Computed values

HSE06 run on Sb2Se2Te [#160], +2% (0001) biaxial strain (remark: doubtful: the step to a band edge, which was taken from another method's bands, may not hold here) finished: calculated direct gap Eg,dir = 0.151 eV
r2SCAN run on CaHf4O8 [R-3m] (remark: doubtful: it includes the strain energy of another functional's geometry) finished: E_form = -3.37 eV per atom
r2SCAN run on Hg5S4Te [I-4m2], +1% biaxial strain in the (100) plane finished: unit-cell parameter c = 30.28 Å, crystallographic density Dx = 7.420 g/cm3, mean distance to the closest neighbouring atom = 2.615 Å, shortest bond length from S to its first coordination sphere = 2.588 Å, distance from sulfur to the furthest atom in its first coordination sphere = 2.603 Å, (100) out-of-plane strain = -1.041 %
PBE+D3(BJ) run on PbSiP2 [#156], external pressure of 8 GPa finished: volumetric change = -16.37 %
CHGNet 0.3.0 (machine-learned potential) run on V2W3C2N3 [#6], +3% (001) biaxial strain finished: mean atomic volume = 10.1 Å³ per atom
PBE run on VNi3Si8 [#65] finished: density of states within about 0.4 eV of the Fermi energy = 0.437 states/eV per atom
PBEsol run on fluorite-type PtGa2 [#225], in the PtAl2 lattice finished: C44 = 28.51 GPa
PBEsol run on Mg6S3SeTe2 [P3m1] finished: calculated direct gap Eg,dir = 1.364 eV
r2SCAN run on ordered AlAs0.5Sb0.5 [#31] finished: mean atomic volume = 26.0 Å³ per atom
PBE run on MnFe2Co3 [#123] (remark: doubtful) finished: net magnetization = 1.35 μB per atom
PBE run on β-NbNO, [001] axis strained by +3%, remaining dimensions unchanged finished: uniaxial normal stress (compression negative) = 11.55 GPa
PBE run on hexagonal MgB2 finished: C13 = 39.38 GPa, C33 = 257.2 GPa, C44 = 71.50 GPa, Poisson's ratio (Voigt–Reuss–Hill average) = 0.182, longitudinal sound speed in the polycrystalline material = 10.78 km/s, shear sound speed (polycrystalline) = 6.720 km/s; vs lab value: Poisson's ratio = 0.181 (ceramic, resonant ultrasound spectroscopy)
PBE run on ordered Sn0.2Si0.3Ge0.5 [#160] finished: lattice parameter along the a axis = 4.129 Å, unit-cell parameter c = 50.78 Å, crystallographic density Dx = 4.551 g/cm3, mean distance to the closest neighbouring atom = 2.485 Å
PBEsol run on In3AlSb4 [R3m], +3% biaxial strain in the (0001) plane finished: (0001) out-of-plane strain = -1.717 %
PBEsol run on ordered SnSe0.5Te1.5, nanosheet (remark: doubtful) finished: conduction band minimum below the vacuum level = 4.57 eV
r2SCAN run on Li2TaVO6 [R-3], on the lattice of Li2TaPO6 finished: me* = 0.70 m₀
optB88-vdW run on HfZr2TaSe8 [#10] finished: density of states within about 0.4 eV of the Fermi energy = 0.284 states/eV per atom
LDA run on Fe2Ni4GeSi [#123], +2% biaxial strain parallel to (001), zero out-of-plane strain finished: density of states within about 0.2 eV of the Fermi energy = 1.251 states/eV per atom, spin polarization near the Fermi level = -57.54 %, largest local magnetic moment (spin contribution) = 2.234 μ_B, E_strained − E_unstrained = 11.96 meV/atom, average of the two in-plane principal stresses (tension taken as positive) = 8.290 GPa
LDA run on Rh3Ge [#221] finished: bulk modulus K = 270 GPa
LDA run on Pb2MnFeO6 [#123] (remark: doubtful: it includes the strain energy of another functional's geometry) finished: E_form = -1.51 eV per atom
HSE06@PBE run on t-ZrO2, [100] axis strained by +1.6%, remaining dimensions unchanged finished: calculated band gap = 5.95 eV; vs lab value: unstrained ZrO2 (tetragonal, P42/nmc): band gap = 5.8 eV
PBE run on RhNiCu [P3m1] finished: mean atomic volume = 12.6 Å³ per atom
MACE-MPA-0 (machine-learned potential) run on ordered Sn0.75Ge0.25O2 [#25] finished: mean atomic volume = 11.9 Å³ per atom
PBE run on Sc3Co2Ge3 [#63] finished: E_form = -0.74 eV per atom